{"compound": "arsenic(V) fluoride", "space_group": "I4/m, tetragonal", "system": "at 0.5 gigapascals", "method": "PBE+D3(BJ)", "remark": "without LO-TO splitting", "ω_max(Γ) [cm-1]": 735}
{"compound": "Mg2Zn3Se5", "space_group": "R3m, rhombohedral", "method": "PBE+D3(BJ)", "remark": "doubtful: it includes the strain energy of another functional's geometry", "formation energy from the elements [eV/atom]": -0.9}
{"compound": "cobalt monoaluminide", "space_group": "C2/m, monoclinic", "system": "ferromagnetic configuration", "method": "GGA-PBEsol", "computed bandgap energy [eV]": 0.0, "observed": "CoAl (Pm-3m): band gap = 0 eV (metallic, no gap)"}
{"compound": "CoPt2Ni", "space_group": "R3m, rhombohedral", "method": "AM05", "computed bandgap energy [eV]": 0.0}
{"compound": "ZrReS4", "space_group": "P-6m2, hexagonal", "method": "LDA+SOC", "mean density of states in a window of roughly ±0.2 eV centred on E_F [states/eV per atom]": 0.601}
{"compound": "TiSSe", "system": "sheet", "method": "WC", "mean density of states in a window of roughly ±0.2 eV centred on E_F [states/eV per atom]": 0.266}
{"compound": "CoNi3O4", "space_group": "P2/m, monoclinic", "system": "[100] axis strained uniaxially by -0.75%", "method": "GGA-PBEsol", "longest O bond length in the first coordination shell [angstrom]": 2.079, "average Poisson strain [%]": 0.286}
{"compound": "HgMg3S3Se", "space_group": "P3m1, trigonal", "method": "HSE06@PBE", "computed bandgap energy [eV]": 2.3}
{"compound": "tetragonal lead(II) titanate", "space_group": "P4mm, tetragonal", "system": "with the lattice vectors of BaTiO3", "method": "GGA-PBE", "lowest zone-centre optic mode frequency (negative when imaginary) [cm-1]": 77.33, "mean high-frequency relative permittivity": 6.806, "zero-frequency electronic refractive index (directional average)": 2.609, "n_e − n_o": -0.106, "observed": "unstrained PbTiO3 (P4mm): electronic permittivity = 6.25, refractive index = 2.668 (ceramic, at 633 nm)"}
{"compound": "In3AsSb2", "space_group": "Imm2, orthorhombic", "system": "[100] axis strained uniaxially by -1.5%", "method": "GGA-PBE", "longest In bond length in the first coordination shell [angstrom]": 2.871, "average Poisson strain [%]": 0.394}
{"compound": "Sn4S5Se3", "space_group": "P3m1, trigonal", "system": "-3% (0001) biaxial strain", "method": "PBE+D3(BJ)", "atomic volume [Å3/atom]": 23}
{"compound": "W3SnS5Se3", "space_group": "P3m1, trigonal", "system": "[11-20] axis strained uniaxially by -1.5%", "method": "GFN1-xTB (tight binding)", "remark": "doubtful: it relaxed to a cell whose proportions differ from the given one's by over 8%", "mean density of states in a window of roughly ±0.4 eV centred on E_F [states/eV per atom]": 0.130, "total energy per atom referenced to zero strain [meV/atom]": 1.598, "uniaxial tensile stress (negative in compression) [GPa]": -2.292}
{"compound": "Y2Sc2Al3N7", "space_group": "R-3m", "method": "LDA", "remark": "doubtful: the gap is so narrow that the bands may be inverted", "average electron effective mass [m0]": 0.29}
{"compound": "W3FeNi2B", "space_group": "Fd-3m, cubic", "method": "GGA-PBE", "magnetic moment per atom [μB/atom]": 0.2}
{"compound": "CuAuBrI", "space_group": "Pmm2, orthorhombic", "method": "GGA-PBEsol", "lattice parameter a [angstrom]": 4.209, "b lattice parameter [angstrom]": 4.261, "crystallographic density D_x [g cm⁻³]": 7.159, "average nearest-neighbor distance [angstrom]": 2.546, "min. Cu–1NN distance [angstrom]": 2.465, "longest Cu bond length in the first coordination shell [angstrom]": 2.557}
{"compound": "TiWRh2", "space_group": "P4/mmm, tetragonal", "system": "-0.8% (001) biaxial strain", "method": "GGA-PBEsol", "atomic volume [Å3/atom]": 14}
{"compound": "CuNiBr4", "system": "atomically thin sheet", "method": "WC", "computed bandgap energy [eV]": 0.0}
{"compound": "Ba2TiFeO6", "space_group": "P4/mmm, tetragonal", "system": "with the lattice vectors of Sr2TiFeO6", "method": "GGA-PBEsol", "mean density of states in a window of roughly ±0.2 eV centred on E_F [states/eV per atom]": 0.176, "degree of spin polarisation around E_F [%]": -52.79, "maximum site-projected spin moment [μB]": 2.449}
{"compound": "MgCuW2O8", "space_group": "P2", "method": "GGA-PBE", "atomic volume [Å3/atom]": 11}
{"compound": "bcc wolfram", "method": "GGA-PBEsol", "atomic volume [Å3/atom]": 16, "observed": "volume = 15.85 Å³/atom (298 K, diffraction)"}
{"compound": "TiTa2NbO8", "space_group": "Cmmm, orthorhombic", "method": "vdW-DF-cx", "mean density of states in a window of roughly ±0.4 eV centred on E_F [states/eV per atom]": 0.551}
{"compound": "B1 scandium(III) nitride", "method": "LDA", "atomic volume [Å3/atom]": 11, "observed": "volume = 10.94 Å³/atom (diffraction)"}
{"compound": "MgCdSn2O6", "space_group": "R3, rhombohedral", "system": "at 16 gigapascals", "method": "GGA-PBEsol", "average electron effective mass [m0]": 0.24}
{"compound": "ZnCdTe2", "space_group": "R3m", "method": "bond-order (force field)", "atomic volume [Å3/atom]": 31}
{"compound": "Li6NI3", "space_group": "I4/m, tetragonal", "method": "HSE06@PBE", "computed bandgap energy [eV]": 3.6}
{"compound": "InSbTe3", "space_group": "R3m, rhombohedral", "method": "rev-vdW-DF2", "remark": "doubtful", "mean density of states in a window of roughly ±0.2 eV centred on E_F [states/eV per atom]": 0.187}
{"compound": "Co3Pd2Ge2Si3", "space_group": "Cmmm, orthorhombic", "system": "at 8 gigapascals", "method": "GGA-PBEsol", "computed bandgap energy [eV]": 0.0}
{"compound": "CdHg2Zn5Se8", "space_group": "Pm, monoclinic", "method": "LDA", "atomic volume [Å3/atom]": 24}
{"compound": "MgZn2Se3", "space_group": "P3m1, trigonal", "method": "GGA-PBEsol", "elastic stiffness coefficient c13 [GPa]": 36.78, "elastic stiffness coefficient c33 [GPa]": 103.8, "elastic stiffness coefficient c44 [GPa]": 17.81, "isotropic Poisson ratio (VRH)": 0.330, "polycrystalline longitudinal elastic wave velocity v_l [km/s]": 4.377, "v_t (polycrystal) [km/s]": 2.203}
{"compound": "LiNbO3-type InFeO3", "space_group": "R3c", "system": "+2% biaxial strain in the (11-20) plane", "method": "r²SCAN", "remark": "not the ground state", "atomic volume [Å3/atom]": 12, "observed": "unstrained InFeO3 (P63/mmc): volume = 11.67 Å³/atom (296 K, diffraction)"}
{"compound": "ScAlN2", "space_group": "P4/mmm", "method": "HSE", "computed bandgap energy [eV]": 1.9}
{"compound": "AgAu2N", "space_group": "P4/mmm", "system": "+1% biaxial strain in the (001) plane", "method": "PET-OMat-S (machine-learned potential)", "lowest zone-centre optic mode frequency (negative when imaginary) [cm-1]": 26.09}